* Ni<sub>4</sub>AlGe in Pmc2<sub>1</sub>, No. 26, neutral Al-on-Ge antisite, 24-atom supercell, elemental reference states: LDA (remark: doubtful: it includes the strain energy of another functional's geometry) defect formation energy -0.6 eV
* Sr2P in R-3m, (11-20) surface, 11.1 Å film: HISS density of states within about 0.2 eV of the Fermi level 0.248 states/eV per atom
* PbSnO3 in R-3c, In substituting for Sn, 1 in 6: PBEsol net spin moment of the cell 1 μB, largest spin moment on one atom 0.114 μB
* LaFeSi<sub>2</sub> in P2<sub>1</sub>/m, No. 11, neutral interstitial B atom, simulation box of 32 atoms: r2SCAN density of states within about 0.4 eV of the Fermi level 0.489 states/eV per atom
* chalcopyrite ZnSiAs2 in I-42d, B substituting for Si, 1 in 8: HSE06 calculated widest gap near the Fermi level 1.730 eV, calculated gap between filled and empty levels 0.000 eV; vs measured: undoped ZnSiAs2 (I-42d): band gap 1.7 eV
* WMoRu6 in P-3m1, neutral Mo-on-W antisite, 48-atom cell, from the pure elements: HSE06 (remark: doubtful: it includes the strain energy of another functional's geometry) defect formation energy 0.1 eV
* D022 NbAl<sub>3</sub>, Mg substitutional on Nb, 1 out of 9: r2SCAN lattice constant a 3.854 Å, lattice constant c 8.574 Å, mean distance from the doped site to its 12 nearest neighbours 2.859 Å, change in volume per atom 0.989 %
* Zr3Zn4Se in I4/mcm, In substituting for Zn, 1 in 16: r2SCAN lattice constant a 7.427 Å, lattice constant c 10.34 Å, mean distance from the doped site to its 3 nearest neighbours 2.612 Å, change in volume per atom 1.511 %
* NiSi in Pmmn, No. 59, (100) facet, 8.8 Å slab: LDA work function 4.8 eV; vs measured: NiSi (Pnma): work function 4.7 eV
* WPd2 in Immm: HSE06 density of states within about 0.4 eV of the Fermi level 0.421 states/eV per atom
* TiBr2 in C2/m, neutral Br vacancy (site 2 of 2), 36-atom cell: r2SCAN net spin moment of the cell 1 μB, largest spin moment on one atom 1.162 μB
* MoFePtNi, slab model of the (100) surface, thickness ~7 Å, Ru replacing the outermost Fe atoms: optPBE-vdW (remark: doubtful) density of states within about 0.2 eV of the Fermi level 1.145 states/eV per atom, spin polarisation near the Fermi level -9.78 %, largest spin moment on one atom 1.988 μB